- cubic SrZrO3 (Pm-3m), at 2.5 GPa: LAK mean atomic volume 14 Å^3/atom; vs expt.: SrZrO3 (Pnma) at ambient pressure: volume 13.79 Å³/atom (diffraction)
- Pb2ZrSnO6 (R3m, No. 160): MACE-MPA-0 (machine-learned potential) mean atomic volume 15 Å^3/atom
- SrSnSe3 (P63mc): r2SCAN+rVV10 mean atomic volume 29 Å^3/atom
- LaSc2S4I (P4/mmm, No. 123), -2% uniaxial strain along [100]: DFT-LDA mean atomic volume 29 Å^3/atom
- LiNbO3-type magnesium metasilicate, -3% uniaxial strain along [0001]: rigid-ion Morse (force field) mean atomic volume 9 Å^3/atom; vs expt.: unstrained MgSiO3 (Pbca): volume 10.39 Å³/atom (diffraction)
- PtSi4 (P4/nbm, No. 125): DFT (PBE) mean atomic volume 15 Å^3/atom
- B2 YZn (Pm-3m): DFT-LDA mean atomic volume 21 Å^3/atom; vs expt.: volume 22.90 Å³/atom (diffraction)
- Al2B2N3As (P3m1, No. 156): DFT (PBEsol) mean atomic volume 10 Å^3/atom
- Hf2ZrTiO8 (P-42m, No. 111), -1.2% biaxial strain in the (001) plane: PW91 mean atomic volume 11 Å^3/atom
- Sr3Hf2SnO9 (P-3m1, No. 164), +1.6% biaxial strain in the (0001) plane: DFT (PBEsol) mean atomic volume 14 Å^3/atom
- zirconium tetrachloride (P2/c, No. 13), -2.4% biaxial strain in the (010) plane: PET-MAD-S 1.6+D3(BJ) (machine-learned potential) mean atomic volume 27 Å^3/atom; vs expt.: unstrained ZrCl4 (P2/c): volume 27.82 Å³/atom (diffraction)
- GaAl5N6 (P3m1, No. 156): MACE-MPA-0 (machine-learned potential) mean atomic volume 11 Å^3/atom
- 21R-silicon carbide, +0.5% uniaxial strain along [0001]: MEAM (force field) mean atomic volume 10 Å^3/atom; vs expt.: unstrained SiC (P3m1): volume 10.34 Å³/atom (diffraction)
- indium (I4/mmm, No. 139): DFT-LDA mean atomic volume 25 Å^3/atom; vs expt.: volume 26.02 Å³/atom (diffraction)
- ordered Ta1.5Nb1.5Si2 (Amm2, No. 38), -0.8% biaxial strain in the (001) plane: PET-OMat-S (machine-learned potential) mean atomic volume 16 Å^3/atom
- CdHg3STe3 (Pmm2, No. 25): DFT (PBE) mean atomic volume 34 Å^3/atom
- Hg (P6/mmm): DFT (PBE) mean atomic volume 30 Å^3/atom; vs expt.: Hg (P21/c): volume 45.13 Å³/atom (diffraction)
- WMoO5 (I4mm, No. 107): CHGNet 0.3.0 (machine-learned potential) mean atomic volume 18 Å^3/atom
- Si2CGe (R3m): PBE+D3 mean atomic volume 16 Å^3/atom
- pyrochlore cadmium osmate: r2SCAN meta-GGA mean atomic volume 12 Å^3/atom
- wurtzite indium antimonide (P63mc, No. 186), -2% biaxial strain in the (0001) plane: TPSS mean atomic volume 35 Å^3/atom; vs expt.: unstrained InSb (F-43m): volume 33.85 Å³/atom (diffraction)
- cadmium zirconate (R3c, No. 161): MACE-MPA-0+D3(BJ) (machine-learned potential) mean atomic volume 13 Å^3/atom
- cadmium metastannate (Cm, No. 8), +1% biaxial strain in the (100) plane: MACE-MPA-0 (machine-learned potential) mean atomic volume 13 Å^3/atom
- ScGaAl2N4 (P4mm), -3% uniaxial strain along [100]: PET-OMat-S (machine-learned potential) mean atomic volume 9 Å^3/atom